Calculated properties

| Crystal | Symmetry | System | measured | Theory | Remark | Highest zone-center phonon frequency [cm-1] |
|---|---|---|---|---|---|---|
| tetragonal As₂Ga₂InSb | I4̄m2, tetragonal | - | - | DFT (r2SCAN) | without LO-TO splitting | 242 |
| cubic strontium titanate | Pm3̄m, cubic | uniaxially strained by +2.4% along [111], zero transverse strain | unstrained SrTiO3 (cubic perovskite, Pm-3m): highest zone-centre phonon 546.1 cm⁻¹ (single crystal, 300 K, FTIR reflectivity) | DFT (LDA) | without LO-TO splitting | 544 |
| 4H-germanium | P6₃/mmc, hexagonal | ε_biax = +1.5% in the (101̄0) plane | unstrained Ge (diamond type, Fd-3m): highest zone-centre phonon 301 cm⁻¹ (Raman scattering) | Tersoff (force field) | without LO-TO splitting | 326 |
| tetragonal Al₄BiSb₃ | P4̄m2, tetragonal | - | - | PBE+D4 | without LO-TO splitting | 335 |
| orthorhombic CuO₃Ta | Cmcm, orthorhombic | - | - | r2SCAN+rVV10 | doubtful: it relaxed to a cell whose proportions differ from the given one's by over 8%; without LO-TO splitting | 850 |
| rhombohedral H₆Na₃O₇Ta | R3, rhombohedral | - | - | MACE-MPA-0 (machine-learned potential) | without LO-TO splitting | 3177 |
| GaAlNP | P3m1 | -3% biaxial strain in the (10-10) plane, other dimensions held | - | DFT-PBEsol | without LO-TO splitting | 718 |
| tetragonal hafnium diselenide | I4̄2d, tetragonal | - | - | DFT-PBE | without LO-TO splitting | 237 |
| rock-salt LiCl | Fm-3m | +2% biaxial strain in the (001) plane, other dimensions held | LiCl (Fm-3m): highest zone-centre phonon 201 cm⁻¹ (film, far-infrared transmission) | PBE+D4 | without LO-TO splitting | 201 |
| hexagonal C₂HfSi | P6₃mc, hexagonal | - | - | DFT-PBEsol | without LO-TO splitting | 835 |
| hexagonal AgMo | P6̄m2, hexagonal | - | - | MACE-MPA-0 (machine-learned potential) | without LO-TO splitting | 155 |
| orthorhombic Pt₂SiTi | Pmc2₁, orthorhombic | - | - | PET-OMAD-S (machine-learned potential) | without LO-TO splitting | 350 |
| rhombohedral LaRbS₂ | R3̄m, rhombohedral | ε_biax = -1% in the (0001) plane | - | WC | without LO-TO splitting | 245 |
| SrCaZr2O6 | P4/mmm | - | - | DFT (LDA) | without LO-TO splitting | 829 |
| zinc-blende HgSe | F-43m | on the lattice of CdSe | unstrained HgSe (F-43m): highest zone-centre phonon 132 cm⁻¹ (far-infrared reflectivity) | DFT (r2SCAN) | without LO-TO splitting | 124 |
| trigonal ordered Ge₀.₇₅Si₀.₂₅ | P3̄m1, trigonal | under uniaxial strain of -0.8% in the [0001] direction | - | GFN1-xTB (tight binding) | without LO-TO splitting | 324 |
| ThRh2 | P63/mmc | at 6 GPa | - | DFT (r2SCAN) | without LO-TO splitting | 160 |
| orthorhombic NiPdZn₂ | Pmmm, orthorhombic | [100], [001] shear strain component = +3.6% | - | PET-OMat-S (machine-learned potential) | without LO-TO splitting | 223 |
| tetragonal CdLiO₄P | I4̄, tetragonal | ε_biax = -0.8% in the (110) plane | - | DFT-PBE | without LO-TO splitting | 970 |
| hexagonal BaS₃Sn | P6₃/mmc, hexagonal | - | - | DFT-PBE | without LO-TO splitting | 329 |
| KLuS2 | R-3m | - | highest zone-centre phonon 287 cm⁻¹ (single crystal, 300 K, Raman) | DFT-PBEsol | without LO-TO splitting | 281 |
| LaRu3Si2 | P6/mmm | at 4 GPa | - | DFT (r2SCAN) | doubtful: it relaxed to a cell whose proportions differ from the given one's by over 8%; without LO-TO splitting | 460 |
| tetragonal As₂BaMo₂ | I4/mmm, tetragonal | - | - | SevenNet-l3i5 (machine-learned potential) | without LO-TO splitting | 229 |
| rhombohedral ordered Sn₁.₅Ge₁.₅N₄ | R3, rhombohedral | - | - | PET-OMat-S+D3(BJ) (machine-learned potential) | without LO-TO splitting | 790 |
| rhombohedral alumina | R3m, rhombohedral | - | Al2O3 (corundum, R-3c): highest zone-centre phonon 751 cm⁻¹ (ceramic, Raman backscattering) | SevenNet-l3i5 (machine-learned potential) | without LO-TO splitting | 814 |
| NaBi | P4/mmm | at 0.5 GPa | - | DFT (r2SCAN) | without LO-TO splitting | 170 |
| B2 RuTi | - | - | - | SevenNet-l3i5 (machine-learned potential) | without LO-TO splitting | 153 |
| Li2SrTa2O7 | I4/mmm | -1.2% biaxial strain in the (001) plane | - | DFT-PBE | without LO-TO splitting | 753 |
| AlVC2 | R3m | - | - | PET-OMat-S (machine-learned potential) | without LO-TO splitting | 802 |
| trigonal ordered In₀.₅Al₀.₅N | P3m1, trigonal | - | - | PBE+rVV10L | without LO-TO splitting | 698 |
| tetragonal Au₂Ba₃O₆ | I4/mmm, tetragonal | - | - | MACE-MPA-0 (machine-learned potential) | without LO-TO splitting | 515 |
| cubic FeNiW₆ | Pm3̄, cubic | - | - | SevenNet-l3i5 (machine-learned potential) | without LO-TO splitting | 245 |